DFT results

DFT (LDA) run on LiLaCdSb2 in Pmmm finished: density of states within about 0.2 eV of the Fermi level = 0.362 states/eV per atom
DFT-r2SCAN run on PdPt3Te4 in Cm, +2% biaxial strain in the (010) plane finished: density of states within about 0.2 eV of the Fermi level = 0.493 states/eV per atom
GW (G₀W₀@PBE) run on BiSbSe2I2 in P2_1/m, no. 11 finished: calculated band gap = 1.85 eV
DFT-PBEsol run on Al2PSb in P3m1, -1% uniaxial strain along [11-20] (remark: doubtful: the gap is so narrow that the bands may be inverted) finished: hole mass (harmonic mean over directions) = 0.268 m_e
LAK run on Hf4WN5 in I4/mmm (remark: doubtful) finished: density of states within about 0.2 eV of the Fermi level = 0.318 states/eV per atom
PBE+D3 run on Al4P2AsSb in Pmm2, at 3 GPa finished: hole mass (harmonic mean over directions) = 0.356 m_e
DFT-PBEsol run on La2PbZrO6 in R32, no. 155 finished: energy of formation = -2.73 eV/atom
vdW-DF-cx run on Ta3Mn3Sb2 in Pmm2, no. 25 finished: density of states within about 0.2 eV of the Fermi level = 0.656 states/eV per atom, spin polarisation near the Fermi level = 28.22 %, largest spin moment on one atom = 2.315 μB
DFT-PBE run on Zr3Hf2O10 in I4/mmm, no. 139, at 1.5 GPa finished: volume = 11.0 Å³/atom
DFT-r2SCAN run on W4GeSi7 in Pm, +1.6% biaxial strain in the (001) plane finished: density of states within about 0.4 eV of the Fermi level = 0.125 states/eV per atom
DFT-PBE run on VRuSb in F-43m, no. 216, lattice fixed to that of NbRuSb finished: Poisson's ratio (Hill average) = 0.344, longitudinal speed of sound in a polycrystal = 4.688 km/s, transverse speed of sound in a polycrystal = 2.287 km/s, elastic Debye temperature = 283.5 K
r2SCAN+D3(BJ) run on In4TeSe2S in P3m1, no. 156 (remark: doubtful: it includes the strain energy of another functional's geometry) finished: energy of formation = -0.61 eV/atom
DFT-PBE run on Cs2Cd3As2Se in P6/mmm, no. 191 finished: energy of formation = 0.03 eV/atom
SevenNet-0 (machine-learned potential) run on Sr2PbTiO6 in P4mm (remark: doubtful: it relaxed to a cell whose proportions differ from the given one's by over 8%) finished: volume = 15.4 Å³/atom
DFT-PBE run on In2NiSn in P3m1, no. 156 finished: energy of formation = 0.04 eV/atom
SCAN run on rock-salt TiN in Fm-3m finished: volume = 9.5 Å³/atom; vs expt.: volume 9.51 Å³/atom (diffraction)